According to LDA+U, orthorhombic MgZn2O3 (space group No. 36) (strained +4.5% in shear between [010] and [100]) has an orientationally averaged effective hole mass (harmonic average) of 0.899 m_0. According to PBEsol, a sheet of ZrPI (+1% biaxial strain in its plane) has an orientationally averaged effective hole mass (harmonic average) of 0.341 m_0, an energy difference ΔE with respect to the unstrained lattice of 1.695 meV atom⁻¹ and a mean in-plane 2D stress (positive = tensile) of 0.654 N/m. At the PBEsol level, cubic Cs2LiBiCl6 (space group No. 225) shows an orientationally averaged effective hole mass (harmonic average) of 1.522 m_0. At the mBJ level, Ga4Cl7 (space group R-3m) (at 6 GPa) shows an orientationally averaged effective hole mass (harmonic average) of 2.140 m_0. According to PBEsol, anatase hafnium oxide (remark: doubtful) has an orientationally averaged effective hole mass (harmonic average) of 1.066 m_0. According to PBE, GaAl3PAs3 (space group R3m) (-1% biaxial strain in the (0001) plane) has an orientationally averaged effective hole mass (harmonic average) of 0.209 m_0, an energy difference ΔE with respect to the unstrained lattice of 2.382 meV atom⁻¹ and a direction-averaged in-plane stress σip (positive for tension) of -1.649 GPa. At the PBEsol level, cubic Mg4SnN4 (space group No. 215) shows an orientationally averaged effective hole mass (harmonic average) of 2.232 m_0, a polycrystalline shear modulus in the Voigt-Reuss-Hill approximation of 79.08 GPa, a VRH-averaged elastic modulus E of 193.9 GPa, a c11 of 226.7 GPa and a c12 of 63.37 GPa. According to PBE, monoclinic Y3Sc2InN6 (space group No. 10) (uniaxially strained by +0.75% along [100]) has an orientationally averaged effective hole mass (harmonic average) of 0.479 m_0, an energy difference ΔE with respect to the unstrained lattice of 0.595 meV atom⁻¹ and an axial stress under uniaxial loading (tensile positive) of 1.941 GPa. According to PBE, rhombohedral TiSi3O8 (space group No. 160) (strained +1.12% in shear between [0001] and [1-100]) has an orientationally averaged effective hole mass (harmonic average) of 1.453 m_0. According to WC, a sheet of SnGeSSe (+2% uniaxial strain along a shortest lattice vector, other dimensions held) has an orientationally averaged effective hole mass (harmonic average) of 0.232 m_0. According to PBEsol, NaCl-type strontium sulfide (uniaxially strained by +2% along [001]) has an orientationally averaged effective hole mass (harmonic average) of 0.504 m_0, an energy difference ΔE with respect to the unstrained lattice of 3.517 meV atom⁻¹ and an axial stress under uniaxial loading (tensile positive) of 2.050 GPa. According to PBEsol, orthorhombic Hf3ZrO8 (space group No. 25) (remark: doubtful) has an orientationally averaged effective hole mass (harmonic average) of 1.328 m_0. According to PBEsol, Ba2BiTaO6 (space group R-3) (+2% uniaxial strain along [0001], other dimensions held) (remark: doubtful) has an orientationally averaged effective hole mass (harmonic average) of 0.406 m_0. At the PBEsol level, thortveitite-type indium disilicate (+2% equibiaxial strain in (001), other strain components zero) (remark: doubtful) shows an orientationally averaged effective hole mass (harmonic average) of 5.715 m_0. At the GLLB-SC level, CdI2-type hafnium disulfide (+2% [1-100] uniaxial strain, lateral dimensions fixed) shows an orientationally averaged effective hole mass (harmonic average) of 0.773 m_0. At the rev-vdW-DF2 level, orthorhombic germanium monoxide (space group No. 36) shows an orientationally averaged effective hole mass (harmonic average) of 1.173 m_0. According to r2SCAN+D3(BJ), trigonal AlB3N3P (space group No. 156) has an orientationally averaged effective hole mass (harmonic average) of 0.254 m_0. According to r²SCAN, rhombohedral Ca2SrP2O8 (space group No. 166) (+3.6% [0001] uniaxial strain, lateral dimensions fixed) has an orientationally averaged effective hole mass (harmonic average) of 2.095 m_0, an energy difference ΔE with respect to the unstrained lattice of 8.773 meV atom⁻¹ and an axial stress under uniaxial loading (tensile positive) of 6.738 GPa. At the AM05 level, rock salt potassium hydride shows an orientationally averaged effective hole mass (harmonic average) of 1.114 m_0. According to rSCAN, orthorhombic Hf3N2O3 (space group No. 63) has an orientationally averaged effective hole mass (harmonic average) of 0.976 m_0. According to PBE+D3(BJ), monoclinic WMo4S10 (space group No. 8) (ε_biax = +2% in the (100) plane) has an orientationally averaged effective hole mass (harmonic average) of 0.679 m_0, an energy difference ΔE with respect to the unstrained lattice of 6.889 meV atom⁻¹ and a direction-averaged in-plane stress σip (positive for tension) of 3.258 GPa. At the PBE+D3(BJ) level, orthorhombic antimony sulfoiodide (space group No. 62) (+2.25% [001] uniaxial strain, lateral dimensions fixed) (remark: doubtful) shows an orientationally averaged effective hole mass (harmonic average) of 0.580 m_0. According to PBEsol, rhombohedral Sc2In2GaN5 (space group No. 160) (remark: doubtful) has an orientationally averaged effective hole mass (harmonic average) of 0.447 m_0. At the PW91 level, trigonal Ga2AlAs3 (space group No. 156) shows an orientationally averaged effective hole mass (harmonic average) of 0.145 m_0. At the PBEsol level, monoclinic Cd3SSeTe (space group No. 9) shows an orientationally averaged effective hole mass (harmonic average) of 0.148 m_0 and a total energy with respect to the Cm configuration with 71% unlike-atom pairs of -0.435 meV atom⁻¹. According to PBEsol, rhombohedral CuYOS (space group No. 160) (remark: doubtful) has an orientationally averaged effective hole mass (harmonic average) of 0.346 m_0. According to rev-vdW-DF2, MnSnCl6 (space group R3) (+2% biaxial strain in the (0001) plane) (remark: doubtful) has an orientationally averaged effective hole mass (harmonic average) of 5.091 m_0. At the r²SCAN level, tetragonal WMoO6 (space group No. 103) (remark: doubtful) shows an orientationally averaged effective hole mass (harmonic average) of 1.838 m_0. At the PBEsol level, monoclinic Li2CuTeS3I (space group No. 8) (ε_biax = +2% in the (010) plane) shows an orientationally averaged effective hole mass (harmonic average) of 0.731 m_0. At the r²SCAN level, orthorhombic SiGe (space group No. 44) shows an orientationally averaged effective hole mass (harmonic average) of 0.161 m_0. At the LDA level, trigonal Mo2SSe2Te (space group No. 156) (ε_biax = +1.5% in the (0001) plane) (remark: doubtful: the gap is so narrow that the bands may be inverted) shows an orientationally averaged effective hole mass (harmonic average) of 0.857 m_0. At the PBE level, monoclinic LiLa2RuO6 (space group No. 14) (ε_biax = -1.5% in the (010) plane) shows an orientationally averaged effective hole mass (harmonic average) of 2.200 m_0, a largest atomic spin magnetic moment of 1.464 μB, an energy difference ΔE with respect to the unstrained lattice of 3.084 meV atom⁻¹ and a direction-averaged in-plane stress σip (positive for tension) of -2.542 GPa. In the lab, unstrained LiLa2RuO6 (P21/c) shows an ordered moment of 2.2 μB (for Ru, give or take 0.2, by neutron diffraction).